First-principles data

GGA-PBE gives cubic perovskite BaMoO3 [Pm-3m] (at 15 GPa) (remark: without LO-TO splitting) a highest zone-center phonon of 624 cm⁻¹.
CHGNet 0.3.0 (machine-learned potential) predicts that a 2D form of arsenic telluride (-0.8% equibiaxial in-plane strain) (remark: without LO-TO splitting) has a highest zone-center phonon of 188 cm⁻¹.
r²SCAN gives δ-titanium nitride (uniaxial strain ε = +1.5% along [111]) (remark: without LO-TO splitting) a highest zone-center phonon of 516 cm⁻¹.
EAM (force field) predicts that B2 MgAg (uniaxially strained by +3% along [110], zero transverse strain) (remark: without LO-TO splitting) has a highest zone-center phonon of 239 cm⁻¹.
r²SCAN gives hcp nickel (remark: without LO-TO splitting) a highest zone-center phonon of 294 cm⁻¹.
PET-OMAD-S (machine-learned potential) gives HfWO5 [Pm] (remark: without LO-TO splitting) a highest zone-center phonon of 889 cm⁻¹.
GGA-PBEsol gives chalcopyrite zinc tin phosphide [#122] (remark: without LO-TO splitting) a highest zone-center phonon of 350 cm⁻¹.
PET-OMat-S (machine-learned potential) predicts that RhCu [P-6m2] (remark: without LO-TO splitting) has a highest zone-center phonon of 246 cm⁻¹.
SevenNet-l3i5 (machine-learned potential) gives orthorhombic MoCr2Sn6 [#21] (remark: without LO-TO splitting) a highest zone-center phonon of 166 cm⁻¹.
GGA-PBEsol predicts that wurtzite cadmium sulfide [#186] (at p = 1 GPa) (remark: without LO-TO splitting) has a highest zone-center phonon of 303 cm⁻¹. Measurements on CdS (F-43m) find a highest zone-centre phonon of 246 cm⁻¹ (film, 4.1 nm, 100 K, in situ resonant Raman).
PBE+D3(BJ) gives rhombohedral BiAsSTe2 [#160] (using the BiSbSTe2 cell parameters) (remark: without LO-TO splitting) a highest zone-center phonon of 199 cm⁻¹.
PET-OMat-S (machine-learned potential) predicts that HfZrMo4N6 [R3] (remark: without LO-TO splitting) has a highest zone-center phonon of 561 cm⁻¹.